DFT results

- Ba3Ti2SnO9 (space group #65), -1.2% uniaxial strain parallel to [100]: rigid-ion Morse (force field) volume per atom 13.1 Å³/atom
- Nb2O5 (space group #59): PET-OMAD-S (machine-learned potential) volume per atom 13.9 Å³/atom [experiment: Nb2O5 (C2/c): volume 11.91 Å³/atom (diffraction)]
- CsCl-type CsBr, under 1.5 GPa pressure: r2SCAN volume per atom 37.4 Å³/atom
- aktashite (Cu6Hg3As4S12), +3% uniaxial strain parallel to [0001]: MACE-MPA-0+D3(BJ) (machine-learned potential) volume per atom 20.4 Å³/atom [experiment: unstrained Cu6Hg3As4S12 (R3): volume 20.43 Å³/atom (diffraction)]
- Ba3ZrTi2O9 (space group #38), (001) plane strained biaxially by -1%: r2SCAN+D3(BJ)-ATM volume per atom 13.2 Å³/atom
- ZnTe (space group F-43m), -1% biaxial strain in the (110) plane: SevenNet-l3i5 (machine-learned potential) volume per atom 29.2 Å³/atom [experiment: unstrained ZnTe (F-43m): volume 28.08 Å³/atom (diffraction)]
- W4S5Se3 (space group P3m1), -1% biaxial strain in the (0001) plane: GFN1-xTB (tight binding) volume per atom 17.4 Å³/atom
- HfZrO4 (space group P-4m2): PBEsol volume per atom 11.0 Å³/atom
- BaNi2PAs (space group P4mm), spins alternating (001) planes: PBE volume per atom 19.4 Å³/atom
- TaV4N5 (space group #166), under 8 GPa pressure: PBEsol volume per atom 8.7 Å³/atom
- Li2CdGe (space group #225): PET-MAD-S 1.6 (machine-learned potential) volume per atom 16.3 Å³/atom
- Cs2PdF6 (space group #225), +1% uniaxial strain parallel to [111]: r2SCAN volume per atom 20.2 Å³/atom [experiment: unstrained Cs2PdF6 (Fm-3m): volume 20.25 Å³/atom (diffraction)]
- L10 MnPd (space group P4/mmm): MACE-MPA-0 (machine-learned potential) (remark: not the ground state; doubtful: it relaxed to a cell whose proportions differ from the given one's by over 8%) volume per atom 15.2 Å³/atom [experiment: volume 14.84 Å³/atom (diffraction)]
- SrSiP (space group #146): AM05 volume per atom 22.9 Å³/atom
- W3TaSi5 (space group Cm): r2SCAN volume per atom 14.5 Å³/atom
- PbSrHf2O6 (space group #123): PBEsol volume per atom 13.8 Å³/atom